Calculated properties

Ti2WN3 (space group No. 71) was studied in SevenNet-l3i5 (machine-learned potential) (remark: without LO-TO splitting), where its maximum zone-center phonon frequency (no LO-TO splitting) equals 491 1/cm.
Within DFT-PBEsol, a sheet of BiIn2SbTe6 (+2% uniaxial strain along a shortest lattice vector) is found to have an electron affinity (EA) of 5.18 eV.
Na4Cd2CS2 (space group No. 123) (keeping the Na4Mg2CS2 lattice) was studied in PET-OMat-S (machine-learned potential), where its elastic stiffness constant C11 equals 66.62 GPa, its elastic stiffness constant C12 equals 42.37 GPa, its elastic stiffness constant C13 equals 9.85 GPa, its elastic stiffness constant C33 equals 41.94 GPa and its elastic stiffness constant C44 equals 11.03 GPa.
GaAl2P3 (space group No. 156) (keeping the GaAl2As3 lattice) was studied in DFT-PBE (remark: doubtful), where its ε(0) equals 12.8.
Experiment gives unstrained ZnGeN2 (Pna21) a volume of 11.40 Å³/atom (diffraction). beta-NaFeO2-type zinc germanium dinitride (under biaxial strain of +1.5% in the (001) plane) was studied in MACE-MPA-0 (machine-learned potential), where its average volume per atom equals 12.1 Å³/atom.
HfTiMo2CN3 (space group No. 156) was studied in revTPSS, where its mean density of states in a window of roughly ±0.2 eV centred on E_F equals 0.666 states/eV per atom.
Al5N2PAs2 (space group No. 160) was studied in PET-OMAD-S (machine-learned potential), where its elastic stiffness constant C44 equals 33.99 GPa, its Poisson's ratio (Voigt–Reuss–Hill average) equals 0.340, its calculated Vickers hardness (empirical relation) equals 5.048 GPa, its longitudinal wave speed c_L in a polycrystal equals 6.382 km s⁻¹, its isotropic aggregate V_S equals 3.144 km s⁻¹ and its Θ_D (elastic) equals 409.7 K.
Ga2Ge2O7 (space group No. 227) was studied in DFT-PBE, where its elastic stiffness constant C44 equals 14.35 GPa and its Poisson's ratio (Voigt–Reuss–Hill average) equals 0.385.
ordered In0.125Ga0.25Al0.625N (space group No. 111) was studied in PET-OMat-S (machine-learned potential), where its average volume per atom equals 11.5 Å³/atom.
GeSi2O6 (space group C222) was studied in DFT (LDA), where its calculated energy gap equals 4.21 eV.
In the lab, ZnTe (F-43m) shows a band gap of 2.26 eV (298 K). zinc telluride was studied in GW (G0W0 from PBEsol), where its calculated energy gap equals 1.92 eV.
When Ga0.5Al1.5O3 (alloy, R-3c) is measured, the band gap is 7.88 eV (film, XPS energy-loss onset). ordered Ga0.5Al1.5O3 (space group No. 148) (R-3-type order, 12% pairs of dissimilar atoms) was studied in mBJ, where its calculated energy gap equals 6.37 eV.